Computed values

When La2NiO6Pt [C2/m, #12] (parallel spin alignment) is calculated with r²SCAN, the maximum site-projected spin moment is 1.585 Bohr magnetons.

When TlFeF6 [R-3] is calculated with PBEsol+SOC, the maximum site-projected spin moment is 4.119 Bohr magnetons and the highest atom-resolved orbital moment mL in absolute value is 0.011 Bohr magnetons.

When BiFeO6Tl2 [R3, #146] is calculated with r²SCANh (remark: not the ground state), the maximum site-projected spin moment is 4.120 Bohr magnetons.

We ran LDA+U on C14H26NiO6 [P-1, #2] and found that its maximum site-projected spin moment is 1.768 Bohr magnetons.

When CoGaLuO4 [Cm, #8] (at 3 GPa) is calculated with r²SCAN, the maximum site-projected spin moment is 2.505 Bohr magnetons.

We ran r²SCAN on Ba2MnMoO6 [Fm-3m, #225] and found that its maximum site-projected spin moment is 4.456 Bohr magnetons. Experiment gives it an ordered moment of 3.87 μB (for Mn, in a non-collinear model, at 1.5 K, by neutron diffraction, on a powder).

When CuO8V3 [C2/m, #12] (+1% isotropic strain within the (010) plane) is calculated with HSE (remark: doubtful), the maximum site-projected spin moment is 0.957 Bohr magnetons.

We ran HSE on CuMn7N2 [P4/mmm, #123] (remark: doubtful: the cells may be in different spin or electronic states, so their differences needn't come from the stated change) and found that its maximum site-projected spin moment is 3.676 Bohr magnetons.

When wolframite NiO4W (-2% isotropic strain within the (010) plane) is calculated with r²SCAN, the maximum site-projected spin moment is 1.655 Bohr magnetons, the median energy of optical transitions is 5.835 eV, the strain energy per atom is 8.508 meV per atom and the avg. in-plane stress (+ = tension) is -6.261 GPa. Experimentally, NiO4W (P2/c) has an ordered moment of 2.25 μB (for Ni, by neutron diffraction, on a single crystal).

We ran r²SCAN on Ba2CoO2S2Zn [P3m1, #156] and found that its maximum site-projected spin moment is 2.506 Bohr magnetons and its median energy of optical transitions is 6.757 eV.

When Mo2Te4V [P-1, #2] is calculated with r²SCAN (remark: doubtful), the maximum site-projected spin moment is 2.577 Bohr magnetons.

When KRuO3 [P21/c] is calculated with optPBE-vdW, the maximum site-projected spin moment is 0.613 Bohr magnetons.

We ran GGA-PBEsol on tetragonal rutile O2V (parallel spin alignment) and found that its maximum site-projected spin moment is 1.011 Bohr magnetons, its N(E) within ~0.4 eV of EF is 0.546 states/eV per atom and its spin polarization P close to the Fermi level is 69.47 %.

When KIn2TiCl6 [R3] is calculated with HSE12s, the maximum site-projected spin moment is 0.961 Bohr magnetons.

When Co4Mo5Nb [P4/mmm, #123] is calculated with GGA-PBEsol, the maximum site-projected spin moment is 0.709 Bohr magnetons.

We ran GGA-PBEsol on MnSe4Ti2 [C2/m, #12] (120° spiral spin structure) and found that its maximum site-projected spin moment is 3.547 Bohr magnetons, its energy relative to the ferromagnetically initialized state is 30.58 meV per Mn atom and its N(E) within ~0.4 eV of EF is 0.622 states/eV per atom.

We ran GGA-PBEsol on FeKO3 [Pm-3m, #221] (keeping the KOsO3 lattice) and found that its maximum site-projected spin moment is 2.690 Bohr magnetons, its Poisson's ratio (Voigt–Reuss–Hill average) is 0.205, its polycrystalline longitudinal sound velocity is 7.092 km/s, its polycrystalline shear wave velocity is 4.320 km/s and its Debye temperature from elastic constants is 627.7 K.

We ran PBEsol+U+SOC on O4UY [P4/mmm, #123] (under biaxial strain of +2.4% in the (001) plane, other dimensions fixed) and found that its maximum site-projected spin moment is 0.931 Bohr magnetons and its highest atom-resolved orbital moment mL in absolute value is 1.489 Bohr magnetons.

We ran PBEsol+SOC on MgMnO8W2 [P2, #3] (↑↑↓) and found that its maximum site-projected spin moment is 4.263 Bohr magnetons, its highest atom-resolved orbital moment mL in absolute value is 0.011 Bohr magnetons and its energy relative to the ferromagnetically initialized state is -20.39 meV per Mn atom.

When VPtAl [P63/mmc] (spins alternating (10-10) planes) is calculated with optPBE-vdW (remark: doubtful), the maximum site-projected spin moment is 0.674 Bohr magnetons.

When Br4Cl2Cs2Os [I4/mmm, #139] is calculated with r²SCAN, the maximum site-projected spin moment is 1.581 Bohr magnetons.

When BiCl6V [R-3, #148] (uniaxially strained by +1% along [0001]) is calculated with HSEsol, the maximum site-projected spin moment is 1.878 Bohr magnetons.

We ran SCAN+rVV10 on Li14Mn2O9 [P-3, #147] and found that its maximum site-projected spin moment is 4.285 Bohr magnetons.

When F5GaNi [Immm, #71] (keeping the ZnGaF5 lattice) is calculated with HLE17, the maximum site-projected spin moment is 1.767 Bohr magnetons.

When RbS2V [R-3m, #166] is calculated with r²SCAN+SOC, the maximum site-projected spin moment is 1.882 Bohr magnetons and the highest atom-resolved orbital moment mL in absolute value is 0.030 Bohr magnetons.

When MnPd [P4/mmm] (+3% biaxial strain in the (001) plane, other dimensions held) is calculated with PBEsol+SOC (remark: not the ground state), the maximum site-projected spin moment is 3.944 Bohr magnetons and the highest atom-resolved orbital moment mL in absolute value is 0.030 Bohr magnetons. As measured, unstrained MnPd (CuAuI type, P4/mmm) has an ordered moment of 4.4 μB (for Mn, 298 K, neutron diffraction).

When MnO4Se [Cmcm, #63] is calculated with r²SCAN, the maximum site-projected spin moment is 4.556 Bohr magnetons. In the lab, MnO4Se (Cmcm) shows an ordered moment of 4.76 μB (α, NiSO4 type, for Mn, 5 K, neutron diffraction).

We ran DD-RSH-CAM on C4CuN6 [P42/mnm, #136] (keeping the MnC4N6 lattice) and found that its maximum site-projected spin moment is 0.873 Bohr magnetons. Experiment gives unstrained C4CuN6 (Pnnm) an ordered moment of 1.05 μB (powder, for Cu).

We ran HSE on SbNiCl6 [R-3] (at 3 GPa) and found that its maximum site-projected spin moment is 1.583 Bohr magnetons.

When T-GdO4Ta is calculated with r²SCAN, the maximum site-projected spin moment is 6.940 Bohr magnetons.

When BrCa2MnO3 [P4/nmm, #129] is calculated with HISS (remark: not the ground state), the maximum site-projected spin moment is 3.400 Bohr magnetons.

When Nb2NiO6 [P-421m, #113] is calculated with r²SCAN, the maximum site-projected spin moment is 1.660 Bohr magnetons and the energy relative to the Cmmm ordering is -37.16 meV per atom.